compound	symmetry	case	functional	volume per atom [Å^3/atom]	experimental value
rock salt CHf	Fm-3m	+2% axial strain in the [001] direction	PBE	12.7	-
PtRuSi2Zr	I-4m2	-	PET-OMat-S (machine-learned potential)	15.8	-
Co2CuNi	Cm	-	MACE-MPA-0 (machine-learned potential)	11.2	-
Be2Cr	Fd-3m	at a pressure of 9 GPa	r2SCAN	8.3	-
MoN2Zr	P-3m1	-1.5% (11-20) biaxial strain	PBEsol	10.6	-
Mg3Sb2	P-3m1	-1% biaxial strain in the (11-20) plane	PBEsol	25.5	unstrained Mg3Sb2 (P-3m1): volume 26.18 Å³/atom (diffraction)
Bi2KLiO6	R32	-	MACE-MPA-0 (machine-learned potential)	14.2	-
HNa2O4P	P21	+1% axial strain in the [010] direction	PET-OMat-S (machine-learned potential)	11.9	-